Calculations on hexagonal AlYO₃ (space group P6₃/mmc) with GGA-PBE yield a theoretical band gap of 3.56 eV.

When FeSe2 (Pnnm) is measured, the volume is 16.48 Å³/atom (50 K, diffraction). With PET-OMat-S (machine-learned potential), we obtain for marcasite-type FeSe₂ (space group Pnnm) a volume of 16.6 Å³ per atom.

With SCAN, we obtain for V₂NbHfSe₈ (space group P2/m) (remark: doubtful: it includes the strain energy of another functional's geometry) an energy of formation of -0.82 eV per atom.

Calculations on AlSc₅N₆ (space group C2/m) with optB86b-vdW (remark: doubtful: it includes the strain energy of another functional's geometry) yield an energy of formation of -1.98 eV per atom.

With GGA-PBEsol, we obtain for Cu2GaVSe4 (space group I-4) (on the lattice of Cu2GaAlSe4) a mean distance to the nearest neighbour of 2.395 Å and a mean distance from the V site to its 4 nearest neighbours of 2.413 Å.

With GGA-PBE, we obtain for Li₃CsO₂ (space group P3̄m1) a density of 2.292 g/cm³, a mean distance to the nearest neighbour of 2.067 Å, a lattice constant a of 5.388 Å and a mean distance from the Li site to its 2 nearest neighbours of 1.755 Å.

Measurements on unstrained Fe (Im-3m) find a saturation moment per atom of 2.22 μB (from saturation magnetisation). With GGA-PBEsol, we obtain for Fe (space group Im3̄m) (+1.6% equibiaxial strain in (001)) a net moment of 2.06 μB per atom.

With PET-OMat-S (machine-learned potential), we obtain for FePtPd (space group P3m1) (remark: not the ground state) a bulk modulus of 166 GPa.

Experimentally, CaC2 (C11, I4/mmm) has a formation enthalpy of -59.8 kJ/mol (298 K). With r²SCAN, we obtain for monoclinic CaC₂-II (remark: doubtful: it includes the strain energy of another functional's geometry) an energy of formation of -0.21 eV per atom.

With PBE+D3, we obtain for LiCH3O3 (space group Pna21) (at 4 GPa) a theoretical smallest direct gap of 5.193 eV.

Calculations on MoWV₂Nb₂ (space group C2/m) with LDA yield a density of states within about 0.2 eV of the Fermi level of 0.507 states/eV per atom.

Experimentally, Ti (P63/mmc) has a volume of 17.64 Å³/atom (diffraction). With LDA, we obtain for fcc Ti a volume of 16.0 Å³ per atom.

Calculations on Sn₂Au₂CuMn₃ (space group Amm2) with GGA-PBEsol yield a net moment of 1.26 μB per atom.

With GGA-PBE, we obtain for Hg₂CdMgTe₄ (space group Pmm2) (ε_[001] = -1.5%, uniaxial) (remark: doubtful: the gap is so narrow that the bands may be inverted) a mean electron mass of 0.02 electron masses.

Calculations on MoW₃S₆Te₂ (space group Pm) (-0.75% equibiaxial strain in (001)) with r²SCAN+D3(BJ) yield a longest distance from Mo to its first shell of neighbours of 2.697 Å and a strain normal to the (001) plane of 0.358 %.

With PET-OMat-S (machine-learned potential), we obtain for AgLiNa₆S₄ (space group C2/m) (remark: without LO-TO splitting) a top optical phonon of 500 cm⁻¹.

With r²SCAN, we obtain for Al₄Eu (space group I4/mmm) (remark: doubtful) a spin polarisation near the Fermi level of 30.46 %.

With r²SCAN+D3(BJ), we obtain for Pt2SSe3 (space group P21/m) an energy relative to the P2/m order of -0.826 meV/atom.

Measurements on unstrained TiO2 (anatase, I41/amd) find a = 3.785, c = 9.514 Å and a density of 3.8 g/cm³ (powder, 298 K). Calculations on anatase TiO₂ (space group I4₁/amd) (-0.75% equibiaxial strain in (001)) with GGA-PBEsol yield a lattice constant a of 3.744 Å, a lattice constant c of 9.667 Å, a density of 3.914 g/cm³, a mean distance to the nearest neighbour of 1.920 Å, a shortest distance from O to its first shell of neighbours of 1.920 Å and a longest distance from O to its first shell of neighbours of 1.992 Å.

Calculations on NbInBa₂O₆ (space group P4/mmm) (external pressure of 3 GPa) with GGA-PBE yield a change in volume of -2.157 %.

With GGA-PBE, we obtain for SbSi₂TaO₈ (space group I4̄m2) a volume of 11.5 Å³ per atom.

With MACE-MPA-0 (machine-learned potential), we obtain for Al₂Ni (space group P3̄m1) a volume of 13.8 Å³ per atom.

With PET-OMat-S (machine-learned potential), we obtain for Ni₇Pd (space group C2/m) a shear modulus (Hill average) of 84.76 GPa and a Young's modulus (Hill average) of 222.6 GPa.

With GGA-PBE, we obtain for VTaN₂ (space group Pmm2) (ε_[100] = -3%, uniaxial) a density of states within about 0.2 eV of the Fermi level of 0.117 states/eV per atom, an energy relative to the unstrained cell of 23.12 meV/atom and a uniaxial stress, positive in tension of -25.41 GPa.